Computed values

Formula & Symmetry & measured & Functional & Result \\
\hline
Cu$_{2}$ZnSiTe$_{4}$ & No. 31 & Cu2ZnSiTe4 (stannite, I-42m): band gap = 1.47 eV (300 K, direct); Cu2ZnSiTe4 (tetragonal): density = 5.795 g/cm³ (from X-ray cell); Cu2ZnSiTe4 (tetragonal, I-42m): band gap = 1.47 eV & hybrid DFT (HSE06) & calculated direct band gap 1.26 eV; calculated E$_{g}$^SOC 1.07 eV; ρ 5.63 g/cm³; energy above the lowest-energy combination of other phases -8 meV per atom \\
cubic BaZrO3 & Pm-3m & smallest direct gap = 4.86 eV (cubic perovskite, UV-visible transmittance) & hybrid DFT (HSE06) & calculated direct band gap 4.97 eV \\
KB$_{4}$CN$_{3}$ & No. 187 & - & hybrid DFT (HSE06) & calculated direct band gap 2.01 eV \\
RbIn$_{9}$As$_{8}$Te$_{2}$ & No. 119 & - & hybrid DFT (HSE06) & calculated direct band gap 0.54 eV; calculated E$_{g}$^SOC 0.46 eV \\